r²SCAN+D4 predicts that AsPSe₃ (Pnn2, no. 34) has a net magnetization of 0.00 μB per atom.
HSE06 predicts that tungsten sulfide selenide (P321, no. 150) has a calculated minimum vertical gap between the valence and conduction bands of 1.72 eV. Measurements on WSeS (alloy, P63/mmc) find an optical gap of 1.77 eV (1 layer, micro-photoluminescence peak).
r2SCAN gives elemental iron (Pmmm, no. 47) a volume of 12.0 Å^3/atom. In the lab, Fe (Im-3m) shows a volume of 11.64 Å³/atom (10 K, diffraction).
G0W0 from HSE06 with spin-orbit coupling predicts that Sr7Si21N32 (Pm) (start: HSE06) has a calculated band gap Eg of 4.00 eV.
r2SCAN predicts that the (001) surface of NbInSi (P4/nmm) has a surface energy of 0.49 J m-2.
r²SCANh predicts that Cu₂Ir₃Sb₃Sc₂Sn₂Zr₃ (Imm2, no. 44) has a calculated band gap Eg of 1.02 eV.
r2SCAN gives B₂C₁₄CsLi (Pmmm, no. 47) a density ρ of 2.52 g cm⁻³, a formation energy ΔEcp relative to the most competing phases of 27 meV/atom, a cohesive energy per atom of 6.86 eV per atom and a total density of states (TDOS) at EF of 0.03 per eV per atom.
r²SCAN+rVV10 predicts that Ge7Se12Cl4 (P-4) has a density ρ of 4.21 g cm⁻³, a formation energy ΔEcp relative to the most competing phases of 4 meV/atom and a cohesive energy per atom of 3.36 eV per atom.
r2SCAN predicts that CuGe₄P₂PdS₂Zr₄ (I4/mmm, no. 139) has a ΔHf of -0.86 eV per atom.
r2SCAN predicts that Ca₂CsLiO₁₀Re₂ (P2₁, no. 4) has a net magnetization of 0.00 μB per atom.
HSE06+MBD-FI (on r²SCAN+rVV10's structures) gives GeSSe (P2₁/c, no. 14) (scheme: MBD-FI, parts: layers) an exfoliation energy E_exf from HSE06 with the MBD-FI dispersion correction of 11.2 meV/Å^2.
HSE06 predicts that GdHfO₆Ta (Pna2₁, no. 33) (remark: the magnetic order is undecided) has a largest local moment of 6.89 Bohr magnetons, a saturation magnetic polarisation Js of 0.00 T and an energy advantage of parallel spin alignment over the best alternative arrangement of 0.0 meV per magnetic atom.
r2SCAN gives a neutral Mg vacancy (VMg) in B₂FeIr₅Mg₂ (P4/mbm, no. 127) a change in total supercell magnetisation on introducing a vacancy of 0.03 Bohr magnetons.
the study of a defect (r²SCAN, against HSE06's band edges) predicts that a Be-on-B substitution (BeB) in B₂CS (I4̄2d, no. 122) has a dopant formation energy ΔEf at EF = E_VBM + Eg/2 of 1.91 eV.
r2SCAN predicts that IrOs₂Re (Cmcm, no. 63) has a net magnetization of 0.00 μB per atom.
HSE06 gives Cu₂O₁₃Ti₆ (C2/m, no. 12) a calculated minimum vertical gap between the valence and conduction bands of 2.47 eV.
r²SCAN+DMFT at 600 K with a fixed double counting gives B₂Fe₂Ga (I4₁/amd, no. 141) (double counting: fixed, kelvin: 600) a smaller of the magnetic-ion shares of the valence and conduction band edge states in DMFT, taken as 0 when no gap exists or a wide band sets it of 0.00 %.
r²SCAN+rVV10 predicts that Li₂O₆SnTe (Pnn2, no. 34) has a ΔHf of -1.81 eV per atom.
r²SCAN+rVV10 predicts that sperrylite (platinum diarsenide) has a density ρ of 10.66 g cm⁻³, a formation energy ΔEcp relative to the most competing phases of -352 meV/atom and a cohesive energy per atom of 4.68 eV per atom. In experiments on PtAs2 (Pa-3), the density is 10.79 g/cm³ (300 K).
r2SCAN gives AcH₂LaN₂Na₂O₂ (C2/m, no. 12) a density ρ of 5.34 g cm⁻³ and a cohesive energy per atom of 4.50 eV per atom.
r²SCAN+rVV10 gives Cl₃TlV (P6₃/mmc, no. 194) a largest local moment of 2.35 Bohr magnetons, a saturation magnetic polarisation Js of 0.00 T and an energy advantage of parallel spin alignment over the best alternative arrangement of -172 meV per magnetic atom.
HSE06 predicts that ZnVO3F (C2/m) has a calculated minimum vertical gap between the valence and conduction bands of 4.12 eV.
r2SCAN predicts that the (100) facet of DyK₂O₆Re (Fm3̄m, no. 225) (remark: 4f levels left out) has an ionization potential of 4.24 eV.
r²SCAN+rVV10 predicts that RhTa2F12·2H2O (P-1) has a volume of 12.1 Å^3/atom.
r²SCAN+U+rVV10 predicts that PbFe₇(SO₄)₈(OH)₇·H₂O (P1, no. 1) (elements: metals) has a lowest antisite pair formation energy of 0.55 eV.
r2SCAN gives the (111) facet of hafnium dioxide (Pbcn, no. 60) an ionization potential of 7.00 eV.
r2SCAN gives V2Pt (Cmcm) a net magnetization of 0.00 μB per atom.
r²SCAN+U gives thallium(I) metavanadate (Pbcm, no. 57) a density ρ of 6.04 g cm⁻³. Experimentally, it has a density of 6.09 g/cm³ (290 K).
r2SCAN predicts that the (111̄) facet of BiCu₁₆ISi₇Te₃₁Zn₈ (Cm, no. 8) has a surface energy of 0.34 J m-2.
r2SCAN gives Ca₄O₅Zn (R3̄m, no. 166) a shear modulus of elasticity of 56 GPa and a Young's modulus of elasticity of 146 GPa.
r2SCAN predicts that HfSbY (I4/mmm, no. 139) (remark: the magnetic order is undecided) has a largest local moment of 0.06 Bohr magnetons, a saturation magnetic polarisation Js of 0.04 T, a Fermi-level spin polarization magnitude of 23 % and an energy advantage of parallel spin alignment over the best alternative arrangement of 1 meV per magnetic atom.
DD-RSH-CAM with spin-orbit coupling predicts that O₄ScSrY (Pnma, no. 62) has a calculated DD-RSH-CAM direct–fundamental gap difference Eg,dir − Eg of 0.00 eV.